## RbSm2CuSe4 [Cmcm]
DFT-PBE results
remark: 4f moments left out
net magnetic moment: 0.00 μB/atom

## hexagonal MoC [P63/mmc, no. 194]
DFT (r2SCAN) results
volume: 10.2 Å³/atom

## Tl2HgO2 [Pbam]
rev-vdW-DF2 results
net magnetic moment: 0.00 μB/atom

## rhombohedral MgAg3Au2 [R32, no. 155]
DFT (r2SCAN) results
formation energy: -0.21 eV/atom

## LiBe2H5 [Pmc21]
DFT-PBE results
density: 0.65 g/cm³
energy above competing phases: 51 meV/atom
cohesive energy: 2.67 eV/atom

## monoclinic CsNbOBr4 [C2, no. 5]
r²SCAN+rVV10 results
density: 4.52 g/cm³
energy above competing phases: 14 meV/atom
cohesive energy: 4.06 eV/atom

## orthorhombic MgFeGa2 [Pnma, no. 62]
DFT (r2SCAN) results
largest atomic moment: 1.99 μB
magnetisation: 0.00 T
size of the spin polarisation at Fermi level: 0.0 %
lead of parallel spins over the best other order: -140 meV per magnetic atom

## K2LiCrF6 [P4/mmm]
r²SCAN+U results
calculated band gap: 2.19 eV

## rhombohedral Co3Te8 [R-3, no. 148]
DFT (r2SCAN) results
formation energy: -0.10 eV/atom

## KCoO2 [P41212]
DFT (r2SCAN) results
formation energy: -1.45 eV/atom

## triclinic Tl2PbSnF6 [P1, no. 1]
r²SCAN+rVV10 results
bulk modulus: 26 GPa

## tetragonal CsLiP2O6 [I-42m, no. 121]
DFT (r2SCAN) results
volume: 16.5 Å³/atom
measured: CsLiP2O6 (Fdd2): volume = 15.28 Å³/atom (diffraction)

## tetragonal Si3O4Br2Cl2 [I41, no. 80]
DFT (r2SCAN) results
calculated band gap: 6.08 eV

## hexagonal LuCoSi2 [P63/mmc, no. 194]
DFT (r2SCAN) results
formation energy: -0.74 eV/atom

## monoclinic CsSbO2 [C2/c, no. 15]
r²SCAN+rVV10 results
density: 5.16 g/cm³
cohesive energy: 4.00 eV/atom

## hexagonal KNiCl3 [P63/mmc, no. 194]
hybrid DFT (HSE06) results
calculated least direct gap: 4.39 eV

## beta-RbCrCl3
DFT-PBE results
net magnetic moment: 0.00 μB/atom

## orthorhombic Ag2FeO3 [Cmc21, no. 36]
DFT (r2SCAN) results
density: 6.28 g/cm³
energy above competing phases: 107 meV/atom
cohesive energy: 3.84 eV/atom

## triclinic PtSeI [P-1, no. 2]
rev-vdW-DF2 results
volume: 26.2 Å³/atom

## Y2Co3Al [R-3m]
DFT (r2SCAN) results
net magnetic moment: 0.66 μB/atom

## SbS24I3 [R3m]
r²SCAN+D4 results
volume: 28.2 Å³/atom
measured: volume = 28.12 Å³/atom (diffraction)

## trigonal CsPt2IrSe6 [P-31m, no. 162]
r²SCAN+rVV10 results
net magnetic moment: 0.00 μB/atom

## monoclinic TbS2 [P21/c, no. 14]
DFT (r2SCAN) results
volume: 20.3 Å³/atom

## rhombohedral LuCd2TaO6 [R3, no. 146]
r²SCANh results
calculated least direct gap: 4.46 eV
density: 8.60 g/cm³

## LaMoN3 [R3c]
DFT (r2SCAN) results
net magnetic moment: 0.00 μB/atom

## Cs2CuVS4 [Fddd], compare: mixture
RPBE results
volume in RPBE: 33.72 Å³ per atom
formation energy in RPBE: -1.049 eV per atom

## orthorhombic TlLaHf2S6 [Pmn21, no. 31]
r²SCAN+rVV10 results
volume: 22.9 Å³/atom

## orthorhombic Nb2IrB2 [Pnnm, no. 58]
DFT-PBE results
density: 11.00 g/cm³
energy above competing phases: 44 meV/atom
cohesive energy: 7.47 eV/atom
states at Fermi level: 0.46 per eV per atom

## ScNiSi [P-62m]
DFT (r2SCAN) results
calculated band gap: 0.00 eV

## hexagonal HfFe6Ge6 [P6/mmm, no. 191]
DFT (r2SCAN) results
density: 8.78 g/cm³
energy above competing phases: -11 meV/atom
cohesive energy: 4.61 eV/atom
states at Fermi level: 0.22 per eV per atom

## tetragonal Li3CuO3 [P42/mnm, no. 136]
r²SCANh results
net magnetic moment: 0.00 μB/atom

## monoclinic Lu3TeS2Br3 [P21/m, no. 11]
r²SCAN+D4 results
formation energy: -2.08 eV/atom